DFT results

Compound; Symmetry; Method; Mean atomic volume [Å³/atom]; experimental value
monoclinic Pd₃Au₂Sb₂; C2/m, monoclinic; r²SCAN; 18.2; -
monoclinic (C₁₀H₁₀N₂I)(PF₆); C2/m, monoclinic; r2SCAN+rVV10; 11.6; volume 12.43 Å³/atom (170 K, diffraction)
orthorhombic Ca₃H₅Br; Cmcm, orthorhombic; r²SCAN; 14.1; -
monoclinic NiZr₆N₃; P2₁/m, monoclinic; r²SCAN; 15.5; -
monoclinic Au₇Zn₅; C2/m, monoclinic; r²SCAN; 16.2; -
tetragonal La₈ZnBi₅; I4̄, tetragonal; r2SCAN+rVV10; 33.3; -
Na3La2NdTe6; C2/m; r2SCAN+rVV10; 33.7; -
orthorhombic Tl₄AtCl₃; Cmmm, orthorhombic; r2SCAN+rVV10; 35.1; -
monoclinic Sc₈Fe₂Al; C2/m, monoclinic; r²SCAN; 21.5; -
trigonal ordered MgI₀.₅Cl₁.₅; P3̄m1, trigonal; r2SCAN+rVV10; 25.9; -
ScMgCu2; Fm-3m; r²SCAN; 16.0; -
orthorhombic Nb₆MoIr; Amm2, orthorhombic; r²SCAN; 17.0; -
Ba3Al2Ge2; Immm; r²SCAN; 32.1; -
Sc3CoNi; Pmmn; r²SCAN; 17.7; -
SrSeO3; P1; r²SCAN; 20.2; SrSeO3 (P21/m): volume 15.29 Å³/atom (295 K, diffraction)
La2PtGe3; Fmmm; r²SCAN; 23.3; -